DFT results

Within r2SCAN+U, CoAs$_{2}$O$_{4}$ (space group P4$_{2}$/mbc) is found to have a volume per atom of 14.2 Å^3/atom.
Ca3RuCu2 (space group P63/mcm) was studied in r2SCAN meta-GGA, where its volume per atom equals 24.3 Å^3/atom.
Within HSE06 hybrid DFT, Mn$_{2}$Li$_{6}$ON$_{2}$S (space group P4bm) is found to have a computed lowest direct bandgap of 2.12 eV.
Within r2SCAN meta-GGA, Cu$_{3}$LaO$_{6}$ (space group P4/mmm) is found to have a formation energy of -1.26 eV atom⁻¹.
Sn$_{3}$Ca (space group Pm$\bar{3}$m) was studied in r2SCAN meta-GGA, where its formation energy equals -0.36 eV atom⁻¹. Measurements on Sn3Ca (Pm-3m) find a formation enthalpy of -179.9 kJ/mol, or -0.4662 eV/atom (powder, 298 K, experimental value quoted from Kubaschewski and Villa).
Al$_{3}$NiGe$_{3}$ (space group Cmcm) was studied in r2SCAN meta-GGA, where its formation energy equals -0.16 eV atom⁻¹.
Within r2SCAN meta-GGA, FeSb2 (space group Pnnm) is found to have a G of 59 GPa and a modulus of elasticity in tension of 141 GPa.
Within r2SCAN meta-GGA, CrYC$_{2}$ (space group P6$_{3}$/mmc) is found to have a G of 120 GPa and a modulus of elasticity in tension of 288 GPa.
CBi$_{2}$ (space group P$\bar{3}$) was studied in r2SCAN+rVV10, where its formation energy equals 0.07 eV atom⁻¹.
Within r2SCAN meta-GGA, TiInC (space group P3m1) is found to have a formation energy of -0.27 eV atom⁻¹.
Within r2SCAN meta-GGA, HfTa2Sn3 (space group C2/m) is found to have a ρ of 11.81 g cm⁻³, a ΔE vs. competing phases of -16 meV/atom, an atomisation energy per atom of 5.53 eV atom⁻¹ and a density of states at the Fermi energy of 0.21 per eV per atom.
MoGe3P5 (space group P-3m1) was studied in r2SCAN+rVV10, where its formation energy equals -0.16 eV atom⁻¹.